Simulation summary

rutile-type silicon dioxide by PBE+D3 => computed largest gap near EF 5.374 eV, computed ε(lowest unoccupied) − ε(highest occupied) 5.374 eV [experiment: optical gap = 8.75 eV (single crystal, 290 K, optical absorption threshold)]
Mn2Fe2Co (C2/m, No. 12), (110)-oriented surface, film thickness 11.1 Å by PET-OMat-S (machine-learned potential) => surface energy σ 2.6 J m-2
ordered PbTe0.5S0.5 (R-3m, No. 166), (11-20)-oriented surface, film thickness 4.4 Å by HSE06 => computed band gap 2.1 eV
In3Te4 (R-3m, No. 166), 2D sheet, 1-layer-thick film by PBE+D3 => E_vac − EF 4.9 eV
Al5InSb6 (P31m, No. 157), (10-10)-oriented surface, film thickness 19.6 Å by LDA => mean NN distance 2.652 Å, separation of the film's two opposite outermost atomic planes 18.21 Å, minimum interatomic distance 2.605 Å
PdSe2 (Pa-3), (010) surface, 9.4 Å film by r2SCAN (remark: doubtful) => DOS within ~0.2 eV of EF 0.449 states/eV per atom
rock-salt indium(III) nitride, (001)-oriented surface, film thickness 11.6 Å by PBEsol => mean NN distance 2.305 Å, separation of the film's two opposite outermost atomic planes 9.260 Å, minimum interatomic distance 2.298 Å
ordered InSb0.5P0.5 (P-4m2, No. 115) by PET-OMAD-S (machine-learned potential) => ΔH_mix relative to InP (F-43m) and InSb (F-43m) 42.94 meV per atom
TaNb3C4 (R-3m) by PBEsol => a-axis length 3.144 Å, c-axis length 30.84 Å, crystal density 9.583 g/cm³, mean NN distance 2.220 Å, minimum interatomic distance 2.214 Å
CuNiRh4S8 (F-43m) by PBE => crystal density 5.582 g/cm³, mean NN distance 2.282 Å, a-axis length 9.797 Å, Cu–neighbour distance averaged over the 4 closest atoms 2.275 Å, Ni–neighbour distance averaged over the 4 closest atoms 2.221 Å
Ba2PtAuAs2 (P-6m2, No. 187) by PET-MAD-S 1.6 (machine-learned potential) => lowest zone-center optical phonon frequency (negative if imaginary) 48.79 cm^-1
Si6C5Ge (Cm, No. 8), Ga_{Si} center (site 2 of 6), dopant: Ga, 16.7% by WC => DOS within ~0.4 eV of EF 0.088 states/eV per atom